We ran DFT (PBE) on 4H-carborundum (+1% equibiaxial strain in (0001)) and found that its ε(0) is 10.6. Experimentally, unstrained SiC (4H, P63mc) has a static permittivity of 9.7 (300 K).
We ran DFT (r2SCAN) on Ti₂Sr₂Sb₂OF₂ in I4/mmm and found that its density is 5.315 g cm⁻³, its mean nearest-neighbor separation is 2.428 Å, its lattice parameter a is 4.105 Å, its c-axis lattice parameter is 21.08 Å and its mean bond length between the Sb site and its 4 nearest neighbours is 2.877 Å. Experimentally, it has a = 4.109 Å.
We ran PBEsol+SOC on rock-salt KCl in Fm-3m and found that its cell volume per atom is 30.5 Å^3/atom. When KCl (Fm-3m) is measured, the volume is 30.94 Å³/atom (diffraction).
We ran CHGNet 0.3.0 (machine-learned potential) on cubic caesium lead bromide in Pm3̄m (-1.2% [110] uniaxial strain) and found that its cell volume per atom is 43.7 Å^3/atom. Experiment gives unstrained CsPbBr3 (Pm-3m) a volume of 40.45 Å³/atom (diffraction).